Computed values

Task: estimate the HSE06@PBE result for In3B5N8 in Pmm2.
Answer: calculated Eg 1.53 eV

Q: What does GW (G0W0@PBE) give for galena (PbS) in Fm-3m?
A: The calculated Eg is 0.79 eV.
Measurements on it find a band gap of 0.42 eV (300 K).

Q: What does HSE06@PBE give for cubic AlLaO3 (+0.75% (001) biaxial strain)?
A: The calculated Eg is 5.02 eV.
As measured, unstrained AlLaO3 (perovskite, R-3c) has a band gap of 5.6 eV.

Task: estimate the vdW-DF result for BiAgI4 in Imma ([100], [001] shear strain component = +4.5%).
Answer: calculated Eg 1.02 eV
As measured, unstrained BiAgI4 (rudorffite, hexagonal setting, R-3m) has a band gap of 1.72 eV (powder, UV-vis diffuse reflectance).

Q: What does HSE06@PBE give for SnGeSi4 in Imm2 (-1.5% (001) biaxial strain) (remark: doubtful: the step to a band edge, which was taken from another method's bands, may not hold here)?
A: The calculated Eg is 0.81 eV.

Q: What does HSE06@PBE give for ZnMg3Se4 in P3m1?
A: The calculated Eg is 3.06 eV.

Task: estimate the PBE0 result for cubic SnSrO3 in Pm-3m (pressurized to 5 GPa).
Answer: calculated Eg 4.32 eV
As measured, SnSrO3 (perovskite, Pnma) at ambient pressure has an optical gap of 4.06 eV.

Q: What does HSE06 hybrid DFT give for a sheet of TiSn2Se6 (-3% uniaxial strain along a shortest lattice vector) (remark: doubtful: the result may owe much to the strain of another method's geometry)?
A: The calculated Eg is 0.00 eV.

Task: estimate the HSE06+SOC result for TiC in P63mc (on the lattice of SnC).
Answer: calculated Eg 1.70 eV

Task: estimate the GGA-PBEsol result for HfSnNO in R3m.
Answer: calculated Eg 0.00 eV

Task: estimate the HSE06 hybrid DFT result for Cd4Te3Se in P-43m (+0.5% biaxial strain in the (111) plane).
Answer: calculated Eg 1.00 eV

Task: estimate the PBE0@PBE result for GeSi2O6 in C2 (+1.5% (001) biaxial strain).
Answer: calculated Eg 7.21 eV

Q: What does HSE06@PBE give for orthorhombic BaH2 (+1.2% strain applied along the [100] axis)?
A: The calculated Eg is 3.73 eV.

Task: estimate the DFT-LDA result for VCuSSe in Pmm2 (-0.5% (001) biaxial strain).
Answer: calculated Eg 0.00 eV

Task: estimate the HSE06 hybrid DFT result for Ga2CS in R3m.
Answer: calculated Eg 1.69 eV

Q: What does HSE06@PBE give for AlPO4 in I-4?
A: The calculated Eg is 7.66 eV.
Experiment gives AlPO4 (phase not stated) an optical gap of 8.1 eV.